Relaxed structures from a DFT study of Li on C's site in Si2CN4 (Aea2)

They can include metastable forms and reference structures, such as a clean host or a free molecule. Learned potentials proposed many of the starting structures, and made any amorphous part.

A periodic cell (C11LiN48Si24, charge -2, net moment 1 μB), relaxed in DD-RSH-CAM with forces of up to 0.16 eV/Å left:
84
Lattice="10.9346 0 0 5.4673 -6.963 -7.2743 5.4673 6.963 -7.2743" pbc="T T T"
C 16.422 0.047 -14.351
Li 21.059 -0.133 -13.874
N 13.88 -1.098 -11.913
C 13.7 0.082 -11.948
N 13.532 1.261 -11.934
N 18.918 1.212 -11.839
C 19.16 0.045 -11.634
N 19.396 -1.096 -11.416
Si 7.763 -3.973 -9.767
Si 11.442 2.851 -9.764
Si 13.215 -4.137 -9.7
Si 10.504 -2.779 -9.718
Si 15.934 -2.74 -9.705
N 10.932 1.235 -9.715
Si 16.951 2.913 -9.673
Si 14.182 4.115 -9.66
Si 8.755 4.256 -9.713
C 10.93 0.045 -9.616
N 10.924 -1.142 -9.494
N 16.133 -1.07 -9.477
C 16.42 0.087 -9.492
N 16.699 1.245 -9.469
N 17.219 -3.59 -8.964
N 12.951 3.101 -8.972
N 10.258 3.834 -8.962
N 11.723 -3.728 -8.923
N 14.45 -3.21 -8.943
N 9.011 -3.116 -8.932
N 7.521 3.332 -8.94
N 15.68 3.763 -8.893
N 12.668 0.81 -7.422
Si 6.076 -4.067 -7.292
Si 11.518 -4.105 -7.259
Si 14.251 -2.846 -7.273
Si 8.829 -2.712 -7.282
Si 13.034 2.485 -7.326
Si 7.7 2.918 -7.281
Si 10.45 4.183 -7.288
C 13.26 -0.209 -7.245
N 11.083 -5.73 -7.055
N 8.531 -1.061 -7.082
C 8.339 0.114 -7.133
N 8.159 1.289 -7.148
Si 15.582 3.737 -7.134
N 10.814 5.827 -7.061
N 5.636 -5.615 -6.959
N 13.824 -1.238 -7.039
N 13.032 -3.802 -6.5
N 7.587 -3.608 -6.532
N 10.324 -3.11 -6.502
N 15.766 -3.092 -6.535
N 14.428 2.692 -6.485
N 6.212 3.186 -6.507
N 11.646 3.217 -6.545
N 8.93 3.866 -6.524
N 15.03 5.109 -6.371
Si 14.394 4.313 -5.007
Si 7.704 -4.056 -4.887
Si 4.956 -2.745 -4.874
Si 11.573 2.936 -4.854
Si 13.168 -4.128 -4.812
Si 10.437 -2.72 -4.825
Si 6.083 2.843 -4.835
Si 8.79 4.225 -4.848
N 5.245 -1.108 -4.611
N 10.756 -1.066 -4.607
C 5.548 0.044 -4.612
C 10.993 0.109 -4.612
N 5.872 1.185 -4.554
N 11.225 1.276 -4.572
N 6.207 -3.655 -4.123
N 11.665 -3.66 -4.068
N 3.462 -3.143 -4.094
N 8.936 -3.144 -4.079
N 7.595 3.249 -4.084
N 13.057 3.388 -4.145
N 4.852 3.732 -4.06
N 10.307 3.864 -4.108
C 2.791 0.133 -2.286
N 2.609 1.309 -2.293
N 8.304 -1.202 -2.21
N 2.979 -1.051 -2.242
C 8.184 -0.017 -2.228
N 8.05 1.171 -2.209

A periodic cell (C11LiN48Si24, charge -3), relaxed in DD-RSH-CAM:
84
Lattice="10.9346 0 0 5.4673 -6.963 -7.2743 5.4673 6.963 -7.2743" pbc="T T T"
C 16.402 -0.001 -14.368
Li 10.933 0 -13.497
N 13.894 -1.189 -11.848
C 13.735 -0.003 -11.768
C 19.07 0.003 -11.767
N 18.912 1.189 -11.85
N 19.206 -1.17 -11.621
N 13.597 1.17 -11.624
Si 7.725 -4.044 -9.764
Si 10.456 -2.828 -9.758
Si 11.414 2.828 -9.757
Si 14.144 4.045 -9.765
Si 13.165 -4.199 -9.716
Si 15.91 -2.846 -9.684
Si 16.895 2.847 -9.683
Si 8.704 4.2 -9.716
N 10.927 -1.194 -9.601
C 10.935 0 -9.613
N 10.943 1.194 -9.6
N 16.175 -1.172 -9.46
C 16.401 0.001 -9.481
N 16.627 1.173 -9.456
N 11.671 -3.781 -8.951
N 14.397 -3.266 -8.955
N 8.965 -3.132 -8.957
N 12.905 3.131 -8.959
N 7.473 3.267 -8.954
N 10.198 3.78 -8.952
N 17.151 -3.759 -8.924
N 15.653 3.76 -8.925
Si 11.482 -4.145 -7.281
Si 14.208 -2.886 -7.289
Si 8.868 -2.631 -7.311
N 8.925 -0.934 -7.314
N 12.945 0.935 -7.318
Si 13.001 2.632 -7.312
Si 7.661 2.887 -7.289
Si 10.389 4.143 -7.282
Si 6.179 -3.978 -7.188
C 13.364 -0.168 -7.21
C 8.505 0.169 -7.209
Si 15.69 3.978 -7.189
N 11.078 -5.781 -7.073
N 13.75 -1.286 -7.076
N 8.119 1.286 -7.079
N 10.791 5.78 -7.076
N 12.998 -3.85 -6.521
N 7.551 -3.192 -6.485
N 10.306 -3.17 -6.522
N 15.704 -3.118 -6.543
N 6.165 3.119 -6.543
N 11.564 3.169 -6.521
N 14.318 3.191 -6.485
N 8.873 3.85 -6.522
N 6.423 -5.345 -6.294
N 15.444 5.343 -6.294
Si 7.404 -4.387 -5.145
Si 14.464 4.386 -5.144
Si 4.901 -2.8 -4.867
Si 6.035 2.801 -4.866
Si 13.107 -4.152 -4.83
Si 10.325 -2.842 -4.823
Si 11.544 2.841 -4.822
Si 8.762 4.152 -4.831
N 10.702 -1.173 -4.613
N 5.152 -1.145 -4.605
C 5.468 0.001 -4.631
C 10.936 0 -4.631
N 5.783 1.147 -4.6
N 11.169 1.173 -4.609
N 11.608 -3.751 -4.08
N 6.125 -3.698 -4.098
N 8.86 -3.284 -4.121
N 3.387 -3.17 -4.104
N 7.549 3.171 -4.103
N 13.011 3.284 -4.121
N 4.81 3.698 -4.099
N 10.26 3.75 -4.08
N 8.288 -1.249 -2.264
C 8.161 -0.07 -2.254
C 2.774 0.071 -2.254
N 2.645 1.249 -2.267
N 2.91 -1.122 -2.201
N 8.026 1.123 -2.205

A periodic cell (C11LiN48Si24, charge -2, atomic moments summing to 0.6 μB), relaxed in r2SCAN with forces of up to 0.16 eV/Å left:
84
Lattice="10.9346 0 0 5.4673 -6.963 -7.2743 5.4673 6.963 -7.2743" pbc="T T T"
C 16.41 0.061 -14.335
Li 20.854 -0.003 -13.758
N 13.837 -1.117 -11.868
C 13.703 0.082 -11.917
N 13.58 1.28 -11.895
N 18.951 1.192 -11.804
C 19.148 0.001 -11.599
N 19.355 -1.163 -11.382
Si 7.768 -3.973 -9.781
Si 11.459 2.848 -9.77
Si 13.211 -4.143 -9.723
Si 10.5 -2.777 -9.74
Si 15.935 -2.744 -9.709
N 10.888 1.25 -9.708
Si 16.96 2.924 -9.687
Si 14.185 4.116 -9.676
Si 8.776 4.252 -9.738
C 10.926 0.046 -9.616
N 10.957 -1.154 -9.483
N 16.145 -1.082 -9.424
C 16.417 0.092 -9.45
N 16.673 1.271 -9.416
N 11.714 -3.744 -8.95
N 17.211 -3.627 -8.983
N 14.439 -3.207 -8.963
N 9.002 -3.087 -8.955
N 12.984 3.063 -8.99
N 7.544 3.322 -8.968
N 10.286 3.857 -8.982
N 15.704 3.818 -8.92
N 12.657 0.802 -7.401
Si 6.098 -4.115 -7.307
Si 11.514 -4.097 -7.278
Si 14.259 -2.876 -7.284
Si 8.835 -2.703 -7.299
Si 13.048 2.482 -7.328
Si 7.715 2.945 -7.3
Si 10.466 4.192 -7.302
C 13.247 -0.236 -7.212
Si 15.6 3.812 -7.167
C 8.343 0.131 -7.109
N 8.197 1.326 -7.116
N 11.021 -5.698 -7.03
N 13.798 -1.284 -6.979
N 8.502 -1.063 -7.048
N 10.847 5.824 -7.033
N 5.639 -5.651 -6.913
N 7.614 -3.642 -6.558
N 15.788 -3.115 -6.561
N 11.645 3.204 -6.556
N 13.051 -3.864 -6.528
N 10.348 -3.061 -6.524
N 14.456 2.726 -6.474
N 6.222 3.233 -6.536
N 8.935 3.906 -6.545
N 14.993 5.174 -6.402
Si 14.378 4.272 -5.058
Si 7.718 -4.058 -4.901
Si 4.967 -2.766 -4.892
Si 6.086 2.852 -4.864
Si 11.562 2.943 -4.859
Si 8.791 4.231 -4.86
Si 13.173 -4.16 -4.828
Si 10.451 -2.718 -4.836
N 5.262 -1.132 -4.611
N 10.793 -1.079 -4.565
C 5.553 0.038 -4.628
C 10.985 0.116 -4.583
N 5.866 1.197 -4.571
N 11.17 1.306 -4.537
N 13.062 3.344 -4.166
N 6.218 -3.672 -4.137
N 11.664 -3.695 -4.095
N 3.462 -3.152 -4.125
N 8.937 -3.119 -4.102
N 7.608 3.223 -4.114
N 4.853 3.736 -4.086
N 10.317 3.909 -4.125
C 2.815 0.134 -2.28
N 2.663 1.328 -2.27
N 8.224 -1.232 -2.2
N 2.973 -1.067 -2.24
C 8.15 -0.029 -2.222
N 8.052 1.175 -2.189

A periodic cell (C11LiN48Si24, charge -1, net moment 2 μB), relaxed in DD-RSH-CAM with forces of up to 0.15 eV/Å left:
84
Lattice="10.9346 0 0 5.4673 -6.963 -7.2743 5.4673 6.963 -7.2743" pbc="T T T"
C 16.42 0.048 -14.359
Li 20.722 0.094 -14.062
N 13.87 -1.114 -11.899
C 13.698 0.068 -11.933
N 13.54 1.247 -11.913
N 18.925 1.18 -11.918
C 19.085 -0.004 -11.771
N 19.241 -1.173 -11.617
Si 7.746 -4.027 -9.751
Si 11.445 2.855 -9.757
Si 13.212 -4.129 -9.695
Si 10.486 -2.79 -9.718
Si 15.932 -2.758 -9.7
Si 16.969 2.876 -9.687
Si 14.2 4.131 -9.669
Si 8.751 4.229 -9.715
C 10.937 0.04 -9.59
N 10.987 1.232 -9.638
N 10.881 -1.149 -9.509
N 16.143 -1.091 -9.474
C 16.417 0.065 -9.488
N 16.681 1.229 -9.457
N 17.21 -3.614 -8.958
N 12.951 3.155 -8.969
N 10.253 3.826 -8.956
N 11.714 -3.729 -8.934
N 14.442 -3.207 -8.938
N 8.997 -3.148 -8.942
N 7.529 3.287 -8.942
N 15.709 3.762 -8.901
Si 6.07 -4.077 -7.286
Si 11.517 -4.105 -7.269
Si 14.262 -2.84 -7.271
Si 8.822 -2.746 -7.287
N 12.934 0.944 -7.314
Si 12.99 2.63 -7.325
Si 7.728 2.872 -7.288
Si 10.414 4.197 -7.284
C 13.415 -0.137 -7.18
Si 15.75 3.847 -7.18
N 11.117 -5.736 -7.064
N 8.529 -1.094 -7.086
C 8.347 0.08 -7.124
N 8.177 1.259 -7.123
N 10.797 5.83 -7.064
N 5.583 -5.612 -6.952
N 13.864 -1.225 -7.018
N 13.033 -3.793 -6.515
N 7.586 -3.637 -6.525
N 10.318 -3.13 -6.504
N 15.769 -3.093 -6.526
N 6.224 3.131 -6.506
N 11.592 3.22 -6.527
N 14.32 3.21 -6.487
N 8.907 3.861 -6.522
N 15.344 5.247 -6.307
Si 14.378 4.254 -5.01
Si 7.706 -4.079 -4.879
Si 4.959 -2.769 -4.865
Si 13.168 -4.136 -4.834
Si 10.441 -2.743 -4.83
Si 6.088 2.818 -4.815
Si 11.546 2.906 -4.834
Si 8.783 4.218 -4.844
N 5.243 -1.131 -4.577
N 10.764 -1.098 -4.604
C 5.53 0.023 -4.593
C 10.975 0.081 -4.617
N 5.825 1.175 -4.556
N 11.179 1.253 -4.586
N 6.209 -3.676 -4.117
N 11.67 -3.695 -4.076
N 3.465 -3.183 -4.093
N 8.938 -3.152 -4.074
N 7.592 3.23 -4.084
N 13.057 3.293 -4.135
N 4.848 3.735 -4.078
N 10.294 3.848 -4.099
C 2.768 0.092 -2.259
N 2.947 -1.094 -2.242
C 8.218 -0.005 -2.206
N 8.057 1.176 -2.204
N 2.591 1.267 -2.239
N 8.379 -1.187 -2.138
